DFT results

formula; space group; system; observed; theory; remark; result
ThOHCl; R-3m; -; -; vdW-DF2; without LO-TO splitting; ω_max(Γ) 1232 cm⁻¹
ordered BaS₀.₂₅Se₀.₇₅; R-3m; -; -; PBEsol; -; "n_∞ (orientational average) 2.319; birefringence n_∥ − n_⊥ relative to the optic axis -0.002"
scheelite-type HfSiO4; I41/a; +1.2% biaxial strain in the (110) plane; unstrained HfSiO4 (I41/amd): volume = 10.73 Å³/atom (diffraction); PBEsol; -; volume 9.8 Å³ per atom
Ca₂IrGaN; P4/mmm; -; -; PBEsol; -; DOS near E_F (about ±0.2 eV) 0.488 states/eV per atom
Ta₆NiPt; Pm-3; -; -; r²SCAN; -; DOS near E_F (about ±0.2 eV) 0.955 states/eV per atom
ordered Sn₀.₅Ge₀.₅S₀.₇₅Te₀.₂₅; Pm; -; -; r²SCAN; doubtful: it includes the strain energy of another functional's geometry; E_form -0.27 eV/atom
TaNbCu₃Al₃; P4mm; under biaxial strain of +3% in the (001) plane, other dimensions fixed; -; r²SCAN; -; "average nearest-neighbor distance 2.669 angstrom; minimum distance from Cu to its nearest neighbors 2.574 angstrom; maximum first-shell bond length around copper 2.984 angstrom"
AlB₃Sb₂As₂; Cm; -; -; PET-OMAD-S (machine-learned potential); -; E_form 0.26 eV/atom
Sc2RuPt; P4/mmm; +3% biaxial strain in the (100) plane; -; SOGGA; -; softest optical mode frequency at q = 0 (negative if unstable) 119.0 cm⁻¹
Sr₂PbO₄; I4/mmm; -; -; r²SCAN; -; electron effective mass 0.41 m_e
AgInSn; P4₂/mmc; -; -; MS-B86bl; -; DOS near E_F (about ±0.2 eV) 0.370 states/eV per atom
Zr₂TiNbGe₂; P-4m2; -; -; HSE06; -; theoretical bandgap energy 0.00 eV